First-principles data

formula	space group	case	method	remark	result	experiment
orthorhombic Au₄PbGeP₄	Amm2	-	DFT-PBE	-	density of states within about 0.2 eV of the Fermi energy 0.334 states/eV per atom	-
VWN2Se2	P4/mmm	-1.5% biaxial strain in the (001) plane	DFT-PBE	doubtful: the average over energy may be far from the value at the Fermi level itself, and can even change the other way	density of states within about 0.2 eV of the Fermi energy 0.650 states/eV per atom; spin polarization near EF 21.62 %	-
hexagonal NiSi	P6₃/mmc	-	SCAN	-	density of states within about 0.2 eV of the Fermi energy 0.418 states/eV per atom; average Fermi velocity 7.502 10⁵ m/s	-
hexagonal V₄P₂O	P6̄m2	under 10 GPa pressure	DFT-r2SCAN	-	density of states within about 0.2 eV of the Fermi energy 1.024 states/eV per atom	-
hexagonal ThIrAl	P6̄2m	-	DFT-PBEsol	-	density of states within about 0.2 eV of the Fermi energy 0.586 states/eV per atom	-
ZrSnSe4	P2/m	-1.5% biaxial strain in the (100) plane	DFT (LDA)	doubtful: the k-mesh, or the interpolation on it, may be too coarse	density of states within about 0.2 eV of the Fermi energy 0.265 states/eV per atom	-
ReSSe	-	two-dimensional (2D) nanosheet	revPBE	-	density of states within about 0.2 eV of the Fermi energy 0.557 states/eV per atom	-
Cu5NiSn2	Pmm2	-1.2% uniaxial strain along [001]	DFT-r2SCAN	-	density of states within about 0.2 eV of the Fermi energy 0.333 states/eV per atom; uniaxial stress (tension positive) -1.087 GPa	-
rock-salt YS	Fm-3m	-	DFT-PBEsol	-	density of states within about 0.2 eV of the Fermi energy 0.442 states/eV per atom; average Fermi velocity 8.956 10⁵ m/s; Voigt–Reuss–Hill shear modulus 47.34 GPa; Young's modulus E in the Hill approximation 123.3 GPa; elastic stiffness coefficient c11 256.9 GPa; elastic stiffness coefficient c12 27.35 GPa	shear modulus = 48.9 GPa (from the elastic constants, on a single crystal), Young's modulus = 125.5 GPa (single crystal, isotropic average of ultrasonic single-crystal elastic constants), C11 = 250 GPa, C12 = 20 GPa
tetragonal HfVS₄	P4̄m2	-	DFT-PBE	-	density of states within about 0.2 eV of the Fermi energy 0.555 states/eV per atom; spin polarization near EF 83.26 %; highest spin moment of any atom 1.567 μ_B	-
trigonal CuGeAl₂S₅	P3m1	-	DFT (LDA)	doubtful	density of states within about 0.2 eV of the Fermi energy 0.337 states/eV per atom	-
B2 NiGa	Pm-3m	-	DFT-PBE	-	density of states within about 0.2 eV of the Fermi energy 0.450 states/eV per atom; average Fermi velocity 7.060 10⁵ m/s; Voigt–Reuss–Hill shear modulus 41.22 GPa; Young's modulus E in the Hill approximation 113.4 GPa; elastic stiffness coefficient c11 171.1 GPa; elastic stiffness coefficient c12 141.7 GPa	-
rhombohedral BePbAs₂	R3m	-	DFT-PBE	-	density of states within about 0.2 eV of the Fermi energy 0.128 states/eV per atom	-
cubic SrCd₃O₄	Pm3̄m	-	DFT-PBE	doubtful	density of states within about 0.2 eV of the Fermi energy 0.028 states/eV per atom	-
rhombohedral SrAg₂ZrSn₂	R3m	-0.8% biaxial strain parallel to (0001)	TPSS	-	density of states within about 0.2 eV of the Fermi energy 0.210 states/eV per atom	-
cubic Au₂NiAg	F4̄3m	-	DFT-PBE	doubtful	density of states within about 0.2 eV of the Fermi energy 0.526 states/eV per atom	-
hexagonal LaMn₂Ni₃	P6/mmm	-	DFT-r2SCAN	-	density of states within about 0.2 eV of the Fermi energy 0.519 states/eV per atom; spin polarization near EF -40.09 %; highest spin moment of any atom 3.515 μ_B	-
tetragonal HfSi₂	I4/mmm	-	DFT-r2SCAN	-	density of states within about 0.2 eV of the Fermi energy 0.579 states/eV per atom; average Fermi velocity 6.143 10⁵ m/s; total energy with respect to the Cmcm structure 280.2 meV atom⁻¹	-
trigonal Ga₂S₂Se	P3̄m1	under 2 GPa pressure	DFT (LDA)	-	density of states within about 0.2 eV of the Fermi energy 0.442 states/eV per atom	-
VOCl	-	two-dimensional (2D) nanosheet	WC	-	density of states within about 0.2 eV of the Fermi energy 0.880 states/eV per atom; spin polarization near EF 100 %; highest spin moment of any atom 1.820 μ_B	-
orthorhombic CaLaAl₈	Cmmm	-	DFT-PBEsol	-	density of states within about 0.2 eV of the Fermi energy 0.483 states/eV per atom	-
SnSi3C2Ge2	Pmm2	+1.5% uniaxial strain along [010], other dimensions held	TPSS	-	density of states within about 0.2 eV of the Fermi energy 0.222 states/eV per atom	-
hexagonal LiInPCl	P6̄m2	-	RPBE	-	density of states within about 0.2 eV of the Fermi energy 0.849 states/eV per atom; average Fermi velocity 2.220 10⁵ m/s	-
tetragonal MoH	P4₂/mmc	-	DFT-PBE	-	density of states within about 0.2 eV of the Fermi energy 0.559 states/eV per atom; average Fermi velocity 4.891 10⁵ m/s	-